First-principles data

With PET-OMAD-S+D3(BJ) (machine-learned potential), we obtain for Ga4TeSe3 (space group P3m1) a cell volume per atom of 24 Å3/atom. Calculations on 2H-Ag with PBE yield a cell volume per atom of 18 Å3/atom. In the lab, it shows a volume of 17.81 Å³/atom (diffraction). With LDA, we obtain for NbWCN (space group Pmm2) a density of states within about 0.2 eV of the Fermi energy of 0.121 states/eV per atom. With PET-OMat-S (machine-learned potential), we obtain for ordered Ga$_{0.75}$Al$_{0.25}$P$_{0.75}$As$_{0.25}$ (space group No. 8) (under biaxial strain of +3% in the (001) plane) an E$_{strain}$ of 16.15 meV/atom and a mean biaxial stress (tension positive) of 3.875 GPa. With PBEsol, we obtain for InBSb$_2$ (space group No. 115) a cell length a of 4.057 Å, a c-axis lattice parameter of 6.173 Å, a calculated density of 6.032 g/cm3, a mean nearest-neighbor separation of 2.465 Å, a shortest center-to-vertex distance in the In coordination polyhedron of 2.755 Å and a largest In–ligand distance in the first coordination shell of 2.755 Å. With r²SCAN, we obtain for tetragonal GeO$_2$ (remark: doubtful: it includes the strain energy of another functional's geometry) a formation energy from the elements of -1.8 eV/atom. Experiment gives it a formation enthalpy of -580.2 kJ/mol (crII, 298.15 K). Calculations on a 2D sheet of ordered BiSbSe$_{0.5}$Te$_{2.5}$ with HSE06 yield a calculated lowest direct band-gap energy E$_{dir}$ of 1.435 eV. With rSCAN, we obtain for ZrSi (space group No. 225) (remark: doubtful: it includes the strain energy of another functional's geometry) an E − E(Pnma) of 222.9 meV/atom. Calculations on Y3Sc4N7 (space group Cm) with PET-OMAD-S (machine-learned potential) (remark: without LO-TO splitting) yield a maximum zone-center phonon frequency (no LO-TO splitting) of 634 cm^-1. Calculations on MgCdZnO$_3$ (space group No. 44) (uniaxial strain ε = +1.5% along [100]) with MACE-MPA-0 (machine-learned potential) yield a cell volume per atom of 14 Å3/atom. With LDA, we obtain for ordered LaAg$_2$In$_{0.5}$Ga$_{0.5}$ (space group No. 166) a density of states within about 0.2 eV of the Fermi energy of 0.371 states/eV per atom. With rev-vdW-DF2, we obtain for VWN$_2$ (space group No. 44) ((010) in-plane biaxial strain of +2%, no out-of-plane cell relaxation) a density of states within about 0.2 eV of the Fermi energy of 0.543 states/eV per atom and an avg. Fermi velocity v$_F$ of 3.622 10⁵ m/s. With PET-OMat-S (machine-learned potential), we obtain for Co2NiPt3 (space group P-3m1) a cell volume per atom of 13 Å3/atom. Calculations on K2ClBr (space group R-3m) with PBE yield a cell volume per atom of 35 Å3/atom. Calculations on Y$_2$Sc$_2$InN$_5$ (space group No. 12) with PET-OMat-S (machine-learned potential) yield a formation energy from the elements of -1.4 eV/atom. Calculations on Cd$_3$Mn$_2$Te$_5$ (space group No. 166) (uniaxial strain ε = +1.5% along [11$\bar{2}$0]) with PBEsol (remark: not the ground state) yield a magnetization M of 0.9 μB per atom.